Calculated properties

crystal & space group & system & experiment & theory & remark & result \\
\hline
Hg₂Mg₂Se₃Te & P4̄m2 & - & - & v2-sregTM & - & calculated smallest direct gap 0.532 eV \\
CaY₂Pt₂Au & I4mm & - & - & GGA-PBEsol & - & density of states within about 0.4 eV of the Fermi level 0.549 states/eV per atom; shear modulus (Hill average) 35.94 GPa; Young's modulus (Hill average) 94.93 GPa; highest zone-centre vibration of the computed cell 208.7 cm⁻¹; energy of mixing from CaY2Au3 and CaY2Pt3 in the P4/mmm structure 4.967 meV/atom; Poisson's ratio (Hill average) 0.321 \\
Pd3Cu5 & Cmmm & +2.4% uniaxial strain along [001] & - & MEAM (force field) & without LO-TO splitting & highest zone-center phonon frequency 205 cm-1 \\
CaBiF5 & C2/c & - & - & GGA-PBEsol & - & highest zone-centre vibration of the computed cell 426.5 cm⁻¹ \\
Heusler-type trimanganese silicide & - & -1.2% uniaxial strain parallel to [001] & unstrained Mn3Si (Fm-3m): ordered moment 0.19 μB (single crystal, for Mn, single-crystal neutron diffraction) & MN15-L & - & density of states within about 0.2 eV of the Fermi level 0.856 states/eV per atom; mean Fermi velocity 3.148 10⁵ m/s; spin polarisation near the Fermi level -31.37 %; largest spin moment on one atom 3.006 μB \\
LuScTa₂O₈ & C2 & cell parameters taken from YLuTa₂O₈ & - & HSE06 hybrid DFT & - & calculated band gap 5.47 eV \\
Ti₆Al₂As & P6̄2m & - & - & GGA-PBEsol & - & formation energy -0.49 eV/atom \\
NbGa & Cmcm & -0.5% equibiaxial strain in (010) & - & HSE06 hybrid DFT & - & mean Fermi velocity 4.803 10⁵ m/s; energy relative to the unstrained cell 0.872 meV/atom; mean in-plane stress, positive in tension -1.716 GPa \\
Ca₂Sn₃PbTe₆ & C2 & - & - & GGA-PBEsol & doubtful: it relaxed to a cell whose proportions differ from the given one's by over 8% & volume 31.8 Å³/atom \\
SnSTe & C2/m & - & - & SevenNet-l3i5 (machine-learned potential) & doubtful: it includes the strain energy of another functional's geometry & formation energy -0.19 eV/atom \\
MgGa₂SiSb₄ & I4̄2m & - & - & PET-OMat-S+D3(BJ) (machine-learned potential) & doubtful & mean lattice thermal conductivity at 300 K 11.37 W/(m K); lattice thermal conductivity across the c axis at 300 K 11.79 W/(m K); lattice thermal conductivity along the c axis at 300 K 10.54 W/(m K); mean lattice thermal conductivity at 300 K with a single isotope of each element 11.51 W/(m K) \\
WIr₂Ga & P4/mmm & - & - & HSE06 hybrid DFT & doubtful: it includes the strain energy of another functional's geometry & formation energy -0.49 eV/atom \\
Mn2CuGe & P4/mmm & - & - & N12 & - & lowest optical phonon at the zone centre (negative if imaginary) 162.3 cm⁻¹ \\
La₆As₂SbBiP₂ & C2/m & - & - & r2SCAN meta-GGA & - & volume 31.3 Å³/atom \\
CaSnSSe & Pmm2 & - & - & r2SCAN meta-GGA & - & formation energy -1.39 eV/atom \\
Zr2VB4 & Immm & +2.4% biaxial strain in the (001) plane & - & r2SCAN meta-GGA & - & lattice constant a 3.197 Å; lattice constant b 3.433 Å; lattice constant c 14.50 Å; density 5.772 g/cm³; mean distance to the nearest neighbour 2.052 Å; shortest distance from B to its first shell of neighbours 1.716 Å \\